1. TaNbSb2 (tantalum niobium antimonide) (space group P21/m): r2SCAN+rVV10 total magnetic moment per atom 0.00 μ_B/atom
2. Cr4Sb2P3 (space group Pmn21): r2SCAN+rVV10 total magnetic moment per atom 0.34 μ_B/atom
3. distorted inverse spinel LiCuVO4: r2SCAN+U total magnetic moment per atom 0.00 μ_B/atom [experiment: saturation moment per atom 0.1643 μB (single crystal, in a saturating field, along c, 1.3 K, pulsed-field magnetisation)]
4. Li2O (lithium oxide) (space group Pnma): r²SCAN total magnetic moment per atom 0.00 μ_B/atom
5. Mn4AlSnGe (manganese aluminum tin germanide) (space group P6/mmm): r²SCAN total magnetic moment per atom 0.00 μ_B/atom
6. TiRuS3 (titanium ruthenium sulfide) (space group R-3): r2SCAN+rVV10 total magnetic moment per atom 0.00 μ_B/atom
7. HfTi5Cr6Ge6 (hafnium titanium chromium germanide) (space group P21/m): r²SCAN total magnetic moment per atom 0.00 μ_B/atom
8. Al4As2Se3 (space group Fdd2): r2SCAN+rVV10 total magnetic moment per atom 0.00 μ_B/atom
9. Al3NbO6 (space group P21/m): r²SCAN total magnetic moment per atom 0.00 μ_B/atom
10. Ag2Cu4O4(SeO3) (space group P-1): r2SCAN+rVV10 total magnetic moment per atom 0.00 μ_B/atom
11. Sr4HfTiO8 (strontium hafnium titanium oxide) (space group C2/m): r²SCAN total magnetic moment per atom 0.00 μ_B/atom
12. Ba10Ni5O17 (barium nickel oxide) (space group Immm): r²SCAN (remark: the magnetic order is undecided) total magnetic moment per atom 0.15 μ_B/atom
13. Li3Mg2Ni2IrO8 (space group Cmm2): r2SCAN+U total magnetic moment per atom 0.00 μ_B/atom
14. Nd2ZrVO6 (neodymium zirconium vanadium oxide) (space group P21/c): r²SCAN (remark: 4f moments left out) total magnetic moment per atom 0.00 μ_B/atom
15. BiVSiO6 (space group P-1): r2SCAN+rVV10 total magnetic moment per atom 0.00 μ_B/atom
16. Sr4ON2 (space group P2/m): r²SCAN total magnetic moment per atom 0.00 μ_B/atom
17. Pb3PoS2 (space group R-3m): r2SCAN+rVV10 total magnetic moment per atom 0.00 μ_B/atom
18. NaZnAl2N3 (space group Pbca): r2SCAN+rVV10 total magnetic moment per atom 0.00 μ_B/atom
19. Cu2SiO5 (space group P21): r²SCAN total magnetic moment per atom 0.00 μ_B/atom
20. Cr3NiB6 (chromium nickel boride) (space group Amm2): r²SCAN (remark: the magnetic order is undecided) total magnetic moment per atom 0.00 μ_B/atom
21. GaC (gallium carbide) (space group P21/c): r2SCAN+rVV10 total magnetic moment per atom 0.00 μ_B/atom
22. NbNi3P3 (space group Amm2): r2SCAN+rVV10 total magnetic moment per atom 0.00 μ_B/atom
23. WTe (tungsten telluride) (space group P63/m): r²SCAN total magnetic moment per atom 0.00 μ_B/atom
24. Li2AgF6 (lithium silver fluoride) (space group P42/mnm): PBE0 total magnetic moment per atom 0.00 μ_B/atom